Task: estimate the PBEsol+SOC result for Ni3Sn-type Mn₃Sn.
Answer: net spin moment 2.43 Bohr magnetons per atom

Task: estimate the DFT (r2SCAN) result for MgSi (Pnma).
Answer: intrinsic resistivity at 300 K 43.2 μΩ-cm

Task: estimate the PET-OMat-S (machine-learned potential) result for Cs2TlGaSe6 (Cm).
Answer: atomic volume 36.5 Å3/atom

Q: What does DFT (r2SCAN) give for BSi2P (I-42d) (-1.2% uniaxial strain along [100])?
A: The E_strained − E_unstrained is 1.398 meV atom⁻¹ and the uniaxial stress (+ tensile, − compressive) is -2.409 GPa.

Q: What does PBEsol+D3(BJ) give for As₃In₅S₃ (Pmm2) (remark: doubtful: it includes the strain energy of another functional's geometry)?
A: The ΔE_f is -0.33 eV per atom.

Task: estimate the DFT-PBEsol result for Cu₂SSe₃SnZn (Cm) (remark: without LO-TO splitting).
Answer: top zone-centre optical mode 305 cm^-1

Q: What does HISS+SOC give for Al₄Ti (I4/m)?
A: The calculated E_g is 0.00 eV.

Q: What does EAM (force field) give for AgTiZr (I4mm) (-2% uniaxial deformation along [100])?
A: The atomic volume is 19.5 Å3/atom.

Q: What does PBE0 give for CsLi₂RbTe₂ (P4mm) (with the lattice vectors of CsRbLi₂Se₂)?
A: The calculated E_g is 3.60 eV.

Task: estimate the DFT-PBEsol result for CuNiRuTa (I-4m2).
Answer: lowest zone-center optical phonon frequency (negative if imaginary) 133.9 cm^-1, phonon-induced electrical resistivity parallel to the basal plane at room temperature 23.86 μΩ-cm, ρ_ph(300 K) along c 12.99 μΩ-cm, electron-phonon coupling parameter 0.353 and conduction-electron mean free path at room temperature 6.198 nm

Task: estimate the DFT-PBEsol result for AlCuSn (F-43m).
Answer: atomic volume 18.4 Å3/atom

Task: estimate the DFT (r2SCAN) result for BGaP₂ (P-4m2).
Answer: reciprocal of the direction-averaged inverse hole effective mass 0.244 m₀

Task: estimate the PBEsol+D3(BJ) result for Bi2GeS (I-42d).
Answer: DOS within ~0.2 eV of E_F 0.499 states/eV per atom

Q: What does DFT (r2SCAN) give for BiS₃Sb (P2₁/m)?
A: The atomic volume is 26.5 Å3/atom.

Q: What does MS-B86bl give for CsNO3 (R32) (remark: doubtful)?
A: The reciprocal of the direction-averaged inverse hole effective mass is 8.910 m₀.

Q: What does DFT-PBEsol give for Ca2PbWO6 (C2/m)?
A: The bulk modulus is 110 GPa.

Task: estimate the vdW-DF-cx result for PtS2Cl2 (C2/m) (+0.8% uniaxial strain along [010]).
Answer: lowest zone-center optical phonon frequency (negative if imaginary) 105.6 cm^-1

Q: What does rev-vdW-DF2 give for Sb₂Se₅Sn (P1) (remark: doubtful)?
A: The reciprocal of the direction-averaged inverse hole effective mass is 1.064 m₀.

Task: estimate the PBEsol+D3 result for AsGa₄P₃ (P-43m) (with the lattice vectors of Ga₄P₃Sb).
Answer: calculated E_g 0.98 eV
Experimentally, GaP0.75As0.25 (alloy, F-43m) has a band gap of 2.12 eV (300 K, indirect, single-crystal epitaxial film, optical measurement).

Q: What does DFT-PBEsol give for GaIn₃P₂Sb₂ (R3m)?
A: The Debye temperature from elastic wave velocities is 246.0 K.

Q: What does hybrid DFT (HSE06) give for Al₂As₅Ga₂In (I-4m2) (-3% uniaxial deformation along [110]) (remark: without LO-TO splitting)?
A: The top zone-centre optical mode is 392 cm^-1.

Task: estimate the DFT-PBEsol result for AgHfMg₄ (P4/mmm) (remark: without LO-TO splitting).
Answer: top zone-centre optical mode 245 cm^-1

Task: estimate the PET-OMat-S (machine-learned potential) result for HfTi5C6 (P-3m1) (remark: without LO-TO splitting).
Answer: top zone-centre optical mode 703 cm^-1

Q: What does DFT (LDA) give for CdPd₃ (R-3m)?
A: The calculated E_g is 0.00 eV.

Task: estimate the PET-OMAD-S (machine-learned potential) result for N₄NbTi₃ (I4/mmm).
Answer: atomic volume 9.6 Å3/atom

Q: What does hybrid DFT (HSE06) give for FeI₄K (P-4)?
A: The calculated E_g is 2.35 eV.

Task: estimate the optB88-vdW result for BVO (C2).
Answer: atomic volume 14.9 Å3/atom
Experiment gives BiVO4 (Pbcn) a volume of 13.46 Å³/atom (diffraction).

Task: estimate the hybrid DFT (HSE06) result for indium(III) telluride (I4₁md).
Answer: calculated E_g 2.04 eV
In the lab, In2Te3 (sphalerite, high-temperature, F-43m) shows a band gap of 1.0 eV (298 K, approximate).

Q: What does DFT (LDA) give for BCaKN₂ (I-4m2)?
A: The calculated direct band gap is 1.283 eV.

Q: What does MACE-MPA-0 (machine-learned potential) give for C40 chromium disilicide (P6₂22) (+1.5% uniaxial deformation along [11-20]) (remark: without LO-TO splitting)?
A: The top zone-centre optical mode is 413 cm^-1.
In experiments on unstrained CrSi2 (P6422), the highest zone-centre phonon is 456 cm⁻¹ (single crystal, 295 K, circularly polarised Raman).

Q: What does DFT-PBEsol give for S₂Sc₂Se (Pm)?
A: The ΔE_f is -1.86 eV per atom.

Q: What does DFT-PBEsol give for Be4SO3 (P-43m)?
A: The static dielectric constant ε_0 is 9.3.